First-principles data

Cd3ZnS4 (cadmium zinc sulfide) (P-43m, #215)
functional: DFT-PBEsol
average volume per atom: 23.3 Å³/atom

21R-silicon carbide
functional: PET-MAD-S 1.6 (machine-learned potential)
average volume per atom: 10.4 Å³/atom
experiment: SiC (P3m1): volume 10.35 Å³/atom (diffraction)

ZrNiSi2 (P4/mmm)
functional: DFT-PBE
average volume per atom: 14.6 Å³/atom

Sc4YN5 (I4/mmm)
functional: PET-OMAD-S (machine-learned potential)
average volume per atom: 11.8 Å³/atom